According to DFT (PBEsol), a free-standing 2D crystal of SnS (tin(II) sulfide) (uniaxial ε = +1.6% along the shortest lattice translation) has an a of 4.104 Å, a cell parameter along the b axis of 4.053 Å, an average distance from each atom to its closest neighbor of 2.554 Å, a thickness d from the bottommost to the topmost atom of 2.813 Å, a minimum first-shell distance around S of 2.554 Å and a longest S bond length in the first coordination shell of 2.801 Å.
According to DFT-LDA, PtInPb (Imma) (in the PtCdPb lattice) has a D(E) averaged from about 0.2 eV below to about 0.2 eV above E$_{F}$ of 0.280 states/eV per atom.
At the DFT (r2SCAN) level, NbCrN (P4/nmm) ((001)-plane biaxial strain: -1.5%) shows a lowest ω$_{opt}$(Γ) (< 0 if imaginary) of 145.3 1/cm.
At the DFT (PBEsol) level, Ge$_{2}$CO$_{6}$ (C2) shows a transverse wave speed c$_{T}$ in a polycrystalline solid of 3.076 km/s and an elastic-constant Debye temperature T$_{D}$ of 456.6 K.
According to GW (G₀W₀@PBE), MoSeTe (P-6m2) has a calculated E$_{g}$^dir of 1.013 eV.
According to DFT (r2SCAN), PbSrHf$_{2}$O$_{6}$ (P4/mmm) has a calculated electronic band gap of 3.77 eV.
According to DFT (r2SCAN), PbSnF4 (C2221) (+1% biaxial strain in the (010) plane) has an elastic strain energy of 0.342 meV/atom and an average of the two in-plane principal stresses (tension taken as positive) of 0.853 GPa.
According to DFT (PBE), Pb2PtMoF12 (C2/m) has an a of 6.894 Å, a cell parameter along the b axis of 7.452 Å, a lattice parameter c of 10.10 Å, a volumetric mass density of 6.211 g/cm^3, an average distance from each atom to its closest neighbor of 2.039 Å and an angle between the a and c axes of the conventional cell of 105.9 degrees.
At the SCAN level, InAlN2 (P4/mmm) (remark: without LO-TO splitting) shows an ω$_{max}$(Γ) of 679 1/cm.
At the DFT (r2SCAN) level, ordered Sc$_{0.8}$In$_{0.2}$N (I4/mmm) shows an enthalpy of formation of -1.72 eV atom⁻¹.
According to PET-OMat-S+D3(BJ) (machine-learned potential), BiSbTe$_{3}$ (R3m) (remark: without LO-TO splitting) has an ω$_{max}$(Γ) of 161 1/cm. When BiSbTe3 (alloy, R-3m) is measured, the highest zone-centre phonon is 155.5 cm⁻¹ (Raman).
According to DFT (PBEsol), MgO (magnesia) (Fm-3m) ((111)-plane biaxial strain: +4.5%) has an a of 4.315 Å, a volumetric mass density of 3.341 g/cm^3, an average distance from each atom to its closest neighbor of 2.157 Å, a minimum first-shell distance around O of 2.157 Å, a longest O bond length in the first coordination shell of 2.157 Å and a lattice strain Δd/d$_{0}$ of the (111) planes of -1.643 %. In experiments on unstrained MgO (Fm-3m), a = 4.213 Å (300 K, diffraction). In experiments on unstrained MgO (magnesia, Fm-3m), the density is 3.58 g/cm³.
According to DFT (PBEsol), Zr2Ti2CrN5 (Immm) (+4.5% uniaxial strain along [100], other dimensions held) has an average distance from each atom to its closest neighbor of 2.164 Å, a minimum first-shell distance around Cr of 2.183 Å and a longest Cr bond length in the first coordination shell of 2.198 Å.
According to GLLB-SC, Ga2AlN3 (I-4m2) has a calculated E$_{g}$^dir of 3.699 eV. As measured, Ga2AlN3 (alloy, P63mc) has a band gap of 4.09 eV (film, photoluminescence peak).
According to PBE+U, Cs4CuCrF8 (I4/mcm) has a net spin moment of 0.34 μB per atom.
According to DFT (PBE), TiAg (P-6m2) has a D(E) averaged from about 0.2 eV below to about 0.2 eV above E$_{F}$ of 1.402 states/eV per atom and an avg. Fermi velocity v$_{F}$ of 2.546 10⁵ m/s.